Calculated properties

[r2SCAN] orthorhombic FeMnTlS3 [#20]: calculated density = 4.84 g/cm3, decomposition energy (negative if stable) = 56 meV/atom, atomisation energy per atom = 3.84 eV atom⁻¹
[PBE] monoclinic Co6La [#12]: formation enthalpy = 0.08 eV atom⁻¹
[r2SCAN] tetragonal MoTaSrBaO6 [#129]: formation enthalpy = -2.98 eV atom⁻¹
[HSE06] LiBe2BO4 [Pc]: computed smallest direct band-gap energy Eg,dir = 9.29 eV
[HSE06] monoclinic ordered ZrI0.5Br1.5 [#11]: computed Eg = 0.83 eV
[r2SCAN] YVO3 [Pnma]: computed smallest direct band-gap energy Eg,dir = 0.72 eV [experimental value: band gap 1.7 eV (perovskite, single crystal, RIXS at O K edge)]
[r2SCAN] tetragonal Mn2RbSbS [#107]: largest altermagnetic band splitting = 0.65 eV, average altermagnetic spin splitting = 0.294 eV, altermagnetic (AM) stabilisation energy ΔE = min(E_non-AM) − min(EAM) = 1.5 meV per magnetic atom
[HSE06] rhombohedral WLiCl6 [#146]: computed smallest direct band-gap energy Eg,dir = 1.24 eV
[r2SCANh] tetragonal Hf3Ba2O8 [#119]: volume per atom = 14.3 Å^3/atom
[r2SCAN] tetragonal PbK4O4 [#114]: volume per atom = 19.7 Å^3/atom [experimental value: PbK4O4 (P-1): volume 20.79 Å³/atom (diffraction)]
[HSE06] TlSe-type In0.5Ga0.5Te: computed Eg = 0.00 eV
[HSE06 with spin-orbit coupling] orthorhombic BiAgK2 [#63]: offset of the lowest direct bandgap above the fundamental bandgap (HSE06 hybrid functional with spin–orbit interaction) = 0.16 eV, Eg(HSE06) − Eg(HSE06+SOC) = 0.25 eV
[r2SCAN] tetragonal W3TaC [#123]: calculated density = 17.20 g/cm3, decomposition energy (negative if stable) = 167 meV/atom, atomisation energy per atom = 8.00 eV atom⁻¹, D(EF) = 0.59 per eV per atom
[r2SCAN] rhombohedral PdPb2TeO6 [#148]: calculated density = 9.05 g/cm3, decomposition energy (negative if stable) = 122 meV/atom, atomisation energy per atom = 3.91 eV atom⁻¹
[r2SCAN+U] tetragonal V2ZnO4 [#88]: computed smallest direct band-gap energy Eg,dir = 1.51 eV
[a test of r2SCAN+U+rVV10's magnetic order (no splitting calculated)] CaFeO2 [P-421m]: mean AM spin splitting at the HSE06 level = 0.000 eV